With DFT-PBE, we obtain for the monoclinic Ta2WMo2 (010) surface in Cm (9.1 Å thick layer) an electron work function of 4.60 eV.
Calculations on the orthorhombic Nb2AsP (100) surface in Pmm2 (15.2 Å thick layer) with DFT-HSE06 yield an electron work function of 4.88 eV.
Calculations on the tetragonal NbAs (110) surface in I4_1md (8.5 Å thick layer) with DFT-PBEsol yield an electron work function of 4.09 eV.
With optB86b-vdW, we obtain for a freestanding sheet of trigonal TiS2 in P-3m1 (number of layers: 4) an electron work function of 5.97 eV.
With DFT-PBEsol, we obtain for the tetragonal TiVO4 (100) surface in P-42_1m (9.1 Å thick layer) (remark: doubtful) an electron work function of 5.57 eV.
With DFT-PBE, we obtain for the orthorhombic FeB4 (010) surface (5.3 Å thick layer) an electron work function of 5.88 eV.
Calculations on the hexagonal WSi2 (11-20) surface in P6_222 (9.9 Å thick layer) with HSEsol yield an electron work function of 4.77 eV. Experiment gives WSi2 (I4/mmm) a work function of 4.62 eV.
Calculations on the (110) surface of Cr3MnGaAl in P4mm (6.1 Å film) with DFT-PBEsol (remark: doubtful) yield an electron work function of 4.87 eV.
Calculations on the orthorhombic Al2Cu (110) surface in Pmmm (8.7 Å thick layer) with AM05 yield an electron work function of 4.11 eV.
Calculations on the cubic MoSi (001) surface in P2_13 (4.8 Å thick layer) with DFT-r2SCAN (remark: doubtful) yield an electron work function of 4.66 eV.
Calculations on the monoclinic Ba2Ni5Ge4 (100) surface in C2/m (5.4 Å thick layer) with DFT-PBEsol yield an electron work function of 3.13 eV.
With DFT-PBEsol, we obtain for the (110) surface of NiAgCu2 in P4mm (7.6 Å film) an electron work function of 4.71 eV.
With DFT-PBEsol, we obtain for a neutral Pt vacancy in a sheet of SnPtSe4 (under -2% of biaxial strain in its plane, 36-atom cell) an electron work function of 5.47 eV.
With DFT (LDA), we obtain for a (10-10) thin film of CaGa2 (approx. thickness 8 Å, Sn instead of the outermost Ga) an electron work function of 4.82 eV.
Calculations on a (11-20) film of TaC (about 8 Å thick, with Nb for the outermost Ta) with DFT-PBEsol yield an electron work function of 3.79 eV.
With DFT-PBE, we obtain for the hexagonal close-packed Y (10-10) surface (15.6 Å thick layer) an electron work function of 3.29 eV. As measured, Y (P63/mmc) has a work function of 3.1 eV (photoelectric measurement).